First-principles data

Within PBEsol, tetragonal CaCu₂Si₂ in I4/mmm is found to have a density of states within about 0.2 eV of the Fermi level of 0.303 states/eV per atom, a Drude plasma energy (mean over directions) of 5.912 eV, a Drude plasma energy (in the basal plane) of 5.524 eV, a Drude plasma energy (along c) of 6.620 eV, a resistivity times mean free path, ρλ (mean over directions) of 11.97 10⁻¹⁶ Ω m² and a resistivity times mean free path, ρλ (in the basal plane) of 13.70 10⁻¹⁶ Ω m².
Au in Fm-3m (+1% biaxial strain in the (001) plane) was studied in LDA, where its resistivity times mean free path, ρλ (in the basal plane) equals 8.358 10⁻¹⁶ Ω m² and its resistivity times mean free path, ρλ (along c) equals 8.440 10⁻¹⁶ Ω m².
Within PBEsol, rock-salt RbI in Fm3̄m is found to have a longitudinal speed of sound in a polycrystal of 2.232 km/s, a transverse speed of sound in a polycrystal of 1.206 km/s and an elastic Debye temperature of 109.9 K. In experiments on RbI (Fm-3m), the longitudinal speed of sound is 2.24 km/s (298 K), the transverse speed of sound is 1.198 km/s (298 K) and the Debye temperature is 106 K (NaCl type, calorimetric).
Within PBEsol, layered LiNbO₂ (at a pressure of 16 GPa) is found to have a hole mass (harmonic mean over directions) of 0.595 m_e.
cubic VRuSi in F4̄3m was studied in PBEsol, where its lattice constant a equals 5.659 Å, its density equals 6.600 g/cm³ and its mean distance to the nearest neighbour equals 2.450 Å.
Within PBEsol, AlB2-type HfB₂ is found to have an elastic constant C33 of 469.4 GPa, an elastic constant C44 of 275.3 GPa, a Poisson's ratio (Hill average) of 0.134, a longitudinal speed of sound in a polycrystal of 7.264 km/s, a transverse speed of sound in a polycrystal of 4.724 km/s and an elastic Debye temperature of 722.4 K. Experiment gives HfB2 (P6/mmm) a Poisson's ratio of 0.12 (AlB2 type) and a Debye temperature of 499 K (calorimetric, low-temperature heat capacity).
trigonal ordered Ga₀.₅Al₀.₅N in P3m1 was studied in PBE+D3, where its hole mass (harmonic mean over directions) equals 0.635 m_e.
trigonal SrMg₂N₂ in P3̄m1 (-1.6% [112̄0] uniaxial strain) was studied in PET-MAD-S 1.6 (machine-learned potential), where its volume equals 14.3 Å³/atom.
tetragonal Ga₂AlSb₃ in I4̄m2 was studied in PBEsol, where its theoretical band gap equals 0.34 eV.
4H-Ag ((0001) plane strained biaxially by -1.5%) was studied in LDA, where its density of states within about 0.2 eV of the Fermi level equals 0.263 states/eV per atom, its mean Fermi velocity equals 14.03 10⁵ m/s and its mean in-plane stress, positive in tension equals -4.349 GPa.
rhombohedral CaGa₂ in R3̄m was studied in AM05, where its formation energy equals -0.22 eV/atom. As measured, CaGa2 (P63/mmc) has a formation enthalpy of -116 kJ/mol, or -0.402 eV per atom (give or take 0.05, at 298 K, by liquid-gallium solution calorimetry).
rhombohedral KBiS₂ in R3̄m (cell parameters taken from TlBiS₂) was studied in LDA (remark: doubtful), where its hole mass (harmonic mean over directions) equals 1.683 m_e.
Within PBEsol, Cu in Fm-3m is found to have an elastic constant C44 of 92.62 GPa, a Poisson's ratio (Hill average) of 0.341, a longitudinal speed of sound in a polycrystal of 5.130 km/s, a transverse speed of sound in a polycrystal of 2.521 km/s and an elastic Debye temperature of 375.2 K. Experimentally, Cu (Fm-3m) has a C44 of 75.4 GPa (fcc), a Poisson's ratio of 0.36 (>99.95% purity), a longitudinal speed of sound of 4.76 km/s (polycrystal, 295 K), a transverse speed of sound of 2270 m/s (298 K, rolled) and a Debye temperature of 315 K (3-layer polytype, calorimetric, fitted where Cm = half of 3R).
β-LiAl in Fd-3m was studied in r2SCAN, where its electron-phonon coupling constant λ equals 0.221 and its electrons' mean free path at 300 K equals 15.55 nm.
Within PBEsol, tetragonal NbRuAgAl in I4̄m2 is found to have an elastic constant C44 of 51.76 GPa.
2H-SnS₂ (at a pressure of 3 GPa) was studied in PBEsol on HSE06 bands + spin-orbit coupling, where its electron mobility at 300 K (mean over directions) equals 138.1 cm²/(V s), its electron mobility at 300 K (in the basal plane) equals 126.9 cm²/(V s), its electron mobility at 300 K (along c) equals 160.6 cm²/(V s), its hole mobility at 300 K (mean over directions) equals 40.54 cm²/(V s), its hole mobility at 300 K (in the basal plane) equals 14.44 cm²/(V s) and its hole mobility at 300 K (along c) equals 92.74 cm²/(V s). When SnS2 (P-3m1) is measured, the electron mobility is 46 cm²/(V s) (single crystal, 298 K, n-type, vapor transport, annealed 500 C in <1 atm sulfur). When SnS2 (P-3m1) at ambient pressure is measured, the electron mobility is 50 cm²/(V s) (single crystal).
bcc Ta (at a pressure of 8 GPa) was studied in PBEsol, where its density of states within about 0.2 eV of the Fermi level equals 1.255 states/eV per atom and its mean Fermi velocity equals 6.398 10⁵ m/s.
tetragonal TlInTe₂ in I4/mcm was studied in PBEsol, where its volume equals 31.5 Å³/atom. Experimentally, it has a volume of 32.38 Å³/atom (diffraction).
Within PBEsol, tetragonal Ta₂CuAl in P4/mmm (remark: doubtful) is found to have a Drude plasma energy (along c) of 3.199 eV and a resistivity times mean free path, ρλ (along c) of 22.55 10⁻¹⁶ Ω m².
antifluorite Li2Se in Fm-3m was studied in PBEsol (remark: without LO-TO splitting), where its highest zone-center phonon frequency equals 352 cm-1.
Within PET-OMAD-S (machine-learned potential), Ir3Pt in Pm-3m is found to have a volume of 14.3 Å³/atom.
CoTe in P63/mmc was studied in CHGNet 0.3.0 (machine-learned potential), where its volume equals 17.5 Å³/atom.
Within PBEsol, Ca3CdHg2 in P-3m1 is found to have a longitudinal speed of sound in a polycrystal of 3.249 km/s, a transverse speed of sound in a polycrystal of 1.854 km/s and an elastic Debye temperature of 207.0 K.
Within PET-OMAD-S (machine-learned potential), tetragonal Ti₂ZrC₃ in I4/mmm is found to have a formation energy of -0.85 eV/atom.
tetragonal TiNbC₂ in P4/mmm (1/1 SL) was studied in PBE, where its volume equals 10.8 Å³/atom.
vacancy-ordered double perovskite Cs₂TeI₆ was studied in r2SCAN, where its volume equals 46.8 Å³/atom.
cubic ordered Cs₀.₇₅Li₀.₂₅F in Pm3̄m was studied in PBE, where its mean electron effective mass equals 0.58 m_e.
Within PBEsol, fcc Zr is found to have a volume of 22.3 Å³/atom. As measured, Zr (Im-3m) has a volume of 23.72 Å³/atom (diffraction).
orthorhombic B₃PN₂ in Imm2 was studied in PBEsol, where its theoretical band gap equals 0.46 eV.
trigonal Pb₂MgS₂Se in P3̄m1 (cell parameters taken from Pb₂CdS₂Se) was studied in PBE0, where its theoretical smallest direct gap equals 1.925 eV.
Cs2PtI6 in Fm-3m was studied in PET-MAD-S 1.6 (machine-learned potential), where its volume equals 42.4 Å³/atom. Measurements on Cs2PtI6 (Fm-3m) find a volume of 40.73 Å³/atom (diffraction).
rock-salt BaSe in Fm-3m was studied in r2SCAN, where its theoretical band gap equals 2.39 eV. Experimentally, it has a band gap of 3.7 eV.